Computed values

rhombohedral SrKBr3 [#148] by r2SCAN with spin–orbit coupling => r2SCAN gap with the coupling 5.17 eV
orthorhombic AgLaSrTe3 [#62] by r2SCAN with spin–orbit coupling => r2SCAN gap with the coupling 1.18 eV
Sr3B2N4 [P212121] by r2SCAN with spin–orbit coupling => r2SCAN gap with the coupling 3.27 eV
CaReO4Cl [C2/m] by r2SCAN with spin–orbit coupling => r2SCAN gap with the coupling 3.23 eV
Ba3CrO6 [Cmc21] by r2SCAN with spin–orbit coupling => r2SCAN gap with the coupling 0.94 eV
Bi3IrS6 [P21/m] by r2SCAN with spin–orbit coupling => r2SCAN gap with the coupling 0.74 eV
monoclinic ordered Sr2.5Ca0.5Sb2 [#12] by r2SCAN with spin–orbit coupling => r2SCAN gap with the coupling 0.22 eV
tetragonal Bi4Sr8H2O [#139] by r2SCAN with spin–orbit coupling => r2SCAN gap with the coupling 0.81 eV
rhombohedral HgAg2Rb2Cl6 [#166] by r2SCAN with spin–orbit coupling => r2SCAN gap with the coupling 1.35 eV
monoclinic C7H7BO3 [#9] by r2SCAN with spin–orbit coupling => r2SCAN gap with the coupling 2.94 eV
monoclinic IrS2H [#11] by r2SCAN with spin–orbit coupling => r2SCAN gap with the coupling 1.49 eV
triclinic C20H22CdN8O6 [#2] by r2SCAN with spin–orbit coupling => r2SCAN gap with the coupling 2.13 eV
NaAlNb(PO4)3 [R3c] by r2SCAN with spin–orbit coupling => r2SCAN gap with the coupling 3.19 eV
ZrIrSb [F-43m] by r2SCAN with spin–orbit coupling => r2SCAN gap with the coupling 1.50 eV; vs observed: optical gap = 1.9 eV (diffuse reflectance)
monoclinic silver tetracyanoaurate [#13] by r2SCAN with spin–orbit coupling => r2SCAN gap with the coupling 2.83 eV
rhombohedral Rh3PdK3O8 [#166] by r2SCAN with spin–orbit coupling => r2SCAN gap with the coupling 0.79 eV
monoclinic TaPbNaO5 [#15] by r2SCAN with spin–orbit coupling => r2SCAN gap with the coupling 1.64 eV
monoclinic HfGaRbSe3 [#11] by r2SCAN with spin–orbit coupling => r2SCAN gap with the coupling 0.24 eV
monoclinic Rh2TiHfSb2 [#6] by r2SCAN with spin–orbit coupling => r2SCAN gap with the coupling 1.01 eV
Fr2LiBr3 [Cmcm] by r2SCAN with spin–orbit coupling => r2SCAN gap with the coupling 4.60 eV
trigonal SnSrTeO6 [#149] by r2SCAN with spin–orbit coupling => r2SCAN gap with the coupling 3.48 eV
orthorhombic SnAu2BaTe4 [#23] by r2SCAN with spin–orbit coupling => r2SCAN gap with the coupling 0.11 eV
monoclinic C9H10AgNO3 [#4] by r2SCAN with spin–orbit coupling => r2SCAN gap with the coupling 3.43 eV
Nowotny–Juza MgLiAs by r2SCAN with spin–orbit coupling => r2SCAN gap with the coupling 1.68 eV
C7H9BrCuN [C2/c] by r2SCAN with spin–orbit coupling => r2SCAN gap with the coupling 1.47 eV
tetragonal GePoO4 [#141] by r2SCAN with spin–orbit coupling => r2SCAN gap with the coupling 2.84 eV
monoclinic AuPbLiSe2 [#13] by r2SCAN with spin–orbit coupling => r2SCAN gap with the coupling 0.52 eV
cubic BiNiLa [#216] by r2SCAN with spin–orbit coupling => r2SCAN gap with the coupling 0.39 eV
orthorhombic CsHBrCl [#46] by r2SCAN with spin–orbit coupling => r2SCAN gap with the coupling 5.23 eV
monoclinic MgAg2SrF6 [#14] by r2SCAN with spin–orbit coupling => r2SCAN gap with the coupling 2.60 eV
triclinic In11Sb3O24 [#1] by r2SCAN with spin–orbit coupling => r2SCAN gap with the coupling 1.70 eV
tetragonal Pt2TiMgSb2 [#122] by r2SCAN with spin–orbit coupling => r2SCAN gap with the coupling 0.69 eV